Calculated properties

When an isolated sheet of Pt3TeS2Se3 is calculated with rSCAN, the ionization potential (IP) is 6.00 eV.

When ordered SnS1.5Te0.5 (space group C2) (at 1 GPa) is calculated with r2SCAN, the average volume per atom is 29.9 A^3/atom.

When Ga5P2As2Sb (space group R3m) (-3% biaxial strain in the (0001) plane) is calculated with PBE, the lattice parameter a is 3.940 Å, the cell parameter along the c axis is 50.63 Å, the density is 4.992 g/cm^3, the mean distance to the closest neighbouring atom is 2.418 Å, the smallest first-neighbour distance of arsenic is 2.440 Å and the longest As–neighbour distance in the first coordination sphere is 2.486 Å.

We ran GW (G₀W₀@PBE) on A-lanthana and found that its theoretical min. direct gap is 5.502 eV. When La2O3 (C-form, Ia-3) is measured, the optical gap is 5.6 eV (film, onset of strong absorption, UV absorption edge).

We ran r2SCAN on NiPtFe2 (space group Cmmm) (remark: doubtful: it includes the strain energy of another functional's geometry) and found that its formation energy is -0.19 eV per atom.

When AlAgCoRu (space group F-43m) is calculated with PBEsol, the net magnetization is 0.46 μ_B/atom.

We ran PET-MAD-S 1.6 (machine-learned potential) on TiScH4 (space group R-3m) and found that its min. optical phonon freq. at Γ (imag. as negative) is 215.0 cm^-1.

When Sn3Si7 (space group Imm2) is calculated with GFN1-xTB (tight binding), the min. optical phonon freq. at Γ (imag. as negative) is 20.79 cm^-1.

When PbTiO2Se (space group P4mm) is calculated with PBEsol, the hole eff. mass (directional harmonic avg.) is 0.534 mₑ, the Hill-averaged shear modulus GH is 35.93 GPa, the Hill-averaged Young's modulus is 96.27 GPa, the second-order elastic constant C11 is 188.9 GPa and the second-order elastic constant C12 is 86.57 GPa.

We ran SCAN on RuSi2 (space group Fm-3m) and found that its min. optical phonon freq. at Γ (imag. as negative) is 273.8 cm^-1.

When La2BeP2Te (space group P-6m2) is calculated with PET-OMat-S (machine-learned potential), the formation energy is -1.01 eV per atom.

When Al2Ga2SiO8 (space group Cm) (+0.75% biaxial strain in the (001) plane) is calculated with PBEsol, the electron band mass is 0.36 mₑ.

We ran optB88-vdW on AlAgNF (space group P3m1) and found that its average volume per atom is 16.1 A^3/atom.

When chalcopyrite MgSiN2 (space group I-42d) (+1.5% biaxial strain in the (001) plane) is calculated with PBE, the min. optical phonon freq. at Γ (imag. as negative) is 273.8 cm^-1 and the relative permittivity εr (electronic contribution, averaged over directions) is 4.481.

When tetragonal indium monotelluride (space group I4/mcm) (+3% shear strain between [100] and [001]) is calculated with PBE, the ΔE vs. the undeformed cell is 1.127 meV atom⁻¹ and the τ is 0.357 GPa.

When Ti2LaKO6 (space group Amm2) (-0.5% biaxial strain in the (001) plane) is calculated with PBEsol, the average volume per atom is 11.7 A^3/atom.

We ran PBE+D3(BJ) on NaSbTe2 (space group P4/mmm) (remark: doubtful) and found that its N(E) within ~0.2 eV of EF is 0.292 states/eV per atom.

When wurtzite gallium(III) phosphide (space group P63mc) (-2% biaxial strain in the (10-10) plane) is calculated with LDA, the average volume per atom is 19.5 A^3/atom. In the lab, unstrained GaP (F-43m) shows a volume of 20.24 Å³/atom (diffraction).

We ran PBE on SnZrSr2O6 (space group I4/m) (+2% biaxial strain in the (110) plane, other dimensions held) (remark: doubtful) and found that its hole eff. mass (directional harmonic avg.) is 2.096 mₑ.

When Mo3NbS8 (space group P-6m2) (-0.75% uniaxial strain along [0001]) is calculated with PBE+D3(BJ), the lattice parameter a is 3.186 Å, the cell parameter along the c axis is 23.79 Å, the density is 5.058 g/cm^3, the mean distance to the closest neighbouring atom is 2.414 Å, the smallest first-neighbour distance of sulfur is 2.405 Å and the longest S–neighbour distance in the first coordination sphere is 2.441 Å.

When ZrSnO3 (space group R3m) is calculated with PBE+D3(BJ)-ATM, the min. optical phonon freq. at Γ (imag. as negative) is 135.4 cm^-1, the relative permittivity εr (electronic contribution, averaged over directions) is 5.837, the orientationally averaged refractive index in the long-wavelength limit is 2.416 and the birefringence (ne − no) is -0.111.

We ran BLYP on AlV3C2 (space group P63/mmc) (on the lattice of Mo3AlC2) and found that its N(E) within ~0.4 eV of EF is 0.712 states/eV per atom.

When PbGe7 (space group P3m1) is calculated with LDA, the average volume per atom is 24.6 A^3/atom.

When ordered Ge0.5Si0.5O2 (space group P-3m1) (at 2 GPa) is calculated with PBE, the electron band mass is 0.48 mₑ.

When monoclinic AlGaO3 (space group C2/m) (-0.75% biaxial strain in the (001) plane) is calculated with PBEsol, the average volume per atom is 10.0 A^3/atom.

We ran PBEsol on SnTiBa2O6 (space group Fm-3m) and found that its electron band mass is 0.47 mₑ.

When BiTeCl (bismuth telluride chloride) (space group P63mc) (-0.75% uniaxial strain along [0001]) is calculated with r2SCAN+D3(BJ), the electron band mass is 0.22 mₑ. As measured, BiTeCl (P63mc) has an electron mass of 0.191 m_e (doped, in the basal plane, Shubnikov-de Haas oscillations).

We ran r2SCAN on diamond-cubic tin and found that its empirically predicted hardness HV is 3.846 GPa, its aggregate compressional wave velocity VP is 3.730 km s⁻¹, its transverse elastic wave velocity in the polycrystal is 2.138 km s⁻¹ and its θD from elastic constants is 215.4 K. In experiments on it, the Debye temperature is 210 K (gray). In experiments on Sn (I41/amd), the Vickers hardness is 5 kgf/mm² (typical value) and the transverse speed of sound is 1.67 km/s (polycrystal, 295 K). In experiments on Sn (white, I41/amd), the longitudinal speed of sound is 3.3 km/s (298 K).

When ordered Ga0.5Al0.5As (space group P-4m2) (-3% biaxial strain in the (001) plane) is calculated with PBEsol (remark: doubtful), the relative permittivity εr (electronic contribution, averaged over directions) is 11.45.

When Ni2Hf3Si3 (space group Cmcm) is calculated with PBE, the N(E) within ~0.4 eV of EF is 0.488 states/eV per atom.

We ran MACE-MPA-0 (machine-learned potential) on HfTiV2O8 (space group Cm) and found that its min. optical phonon freq. at Γ (imag. as negative) is 70.45 cm^-1.

When FeCrB4 (space group P-6m2) is calculated with PET-OMat-S (machine-learned potential), the formation energy is -0.28 eV per atom.